{"compound": "Mg2SiO4", "space_group": "P-3m1", "lab value": "Mg2SiO4 (forsterite, Pnma): density = 3.22 g/cm³ (specific gravity)", "method": "HSE06", "lattice parameter a [angstrom]": 5.941, "cell parameter along the c axis [angstrom]": 4.775, "ρ_calc [g/cm³]": 3.201, "avg. NN distance r_NN [angstrom]": 1.767}
{"compound": "Co2LiSbSe4", "space_group": "#121", "system": "-1.5% (001) biaxial strain", "method": "r²SCAN", "lattice parameter a [angstrom]": 5.380, "cell parameter along the c axis [angstrom]": 12.16, "ρ_calc [g/cm³]": 5.307, "avg. NN distance r_NN [angstrom]": 2.358, "shortest Sb–X distance (X in the first shell) [angstrom]": 2.711, "d_max from Sb to its first coordination shell [angstrom]": 2.711}
{"compound": "iron carbide", "space_group": "#182", "system": "-1.5% (0001) biaxial strain", "lab value": "unstrained Fe3C (cementite, Pnma): density = 7.694 g/cm³; unstrained Fe3C (ε, P6322): a = 4.77, c = 4.35 Å", "method": "GGA-PBEsol", "lattice parameter a [angstrom]": 4.513, "cell parameter along the c axis [angstrom]": 4.315, "ρ_calc [g/cm³]": 7.836, "avg. NN distance r_NN [angstrom]": 1.880, "shortest Fe–X distance (X in the first shell) [angstrom]": 1.880, "d_max from Fe to its first coordination shell [angstrom]": 1.880}
{"compound": "Cd3Hg2S3Te2", "space_group": "I-4m2", "system": "-1.2% uniaxial strain along [001]", "method": "HSE06", "lattice parameter a [angstrom]": 4.396, "cell parameter along the c axis [angstrom]": 30.28, "ρ_calc [g/cm³]": 6.185, "avg. NN distance r_NN [angstrom]": 2.631, "shortest Te–X distance (X in the first shell) [angstrom]": 2.794, "d_max from Te to its first coordination shell [angstrom]": 2.799}
{"compound": "C18H10F2N2O4", "space_group": "#2", "method": "r2SCAN+D3(BJ)", "lattice parameter a [angstrom]": 3.958, "lattice parameter b [angstrom]": 8.490, "cell parameter along the c axis [angstrom]": 11.19, "ρ_calc [g/cm³]": 1.664, "avg. NN distance r_NN [angstrom]": 1.173}
{"compound": "orthorhombic silicon diselenide", "space_group": "#72", "system": "-3% (001) biaxial strain", "lab value": "SiSe2 (Ibam): a = 6.003 Å (quoted from Pearson's Handbook, on the paper's own axes); unstrained SiSe2 (Ibam): density = 3.65 g/cm³", "method": "r2SCAN+D3(BJ)", "lattice parameter a [angstrom]": 5.766, "lattice parameter b [angstrom]": 9.378, "cell parameter along the c axis [angstrom]": 5.848, "ρ_calc [g/cm³]": 3.908, "avg. NN distance r_NN [angstrom]": 2.279, "shortest Si–X distance (X in the first shell) [angstrom]": 2.279}
{"compound": "naphthalene (C10H8)", "lab value": "a = 8.147, b = 6.003, c = 8.293 Å (single crystal, 295 K, synchrotron single-crystal X-ray diffraction, on the paper's own axes)", "method": "r2SCAN+D3(BJ)", "remark": "doubtful", "lattice parameter a [angstrom]": 7.728}
{"compound": "C11b Cr2Al", "space_group": "I4/mmm", "system": "+1.5% uniaxial strain along [001]", "lab value": "unstrained Cr2Al (I4/mmm): a = 3.004, c = 8.646 Å (298 K), density = 5.633 g/cm³ (X-ray)", "method": "r²SCAN", "lattice parameter a [angstrom]": 2.918, "cell parameter along the c axis [angstrom]": 8.767, "ρ_calc [g/cm³]": 5.825, "avg. NN distance r_NN [angstrom]": 2.444, "shortest Al–X distance (X in the first shell) [angstrom]": 2.628, "d_max from Al to its first coordination shell [angstrom]": 2.918}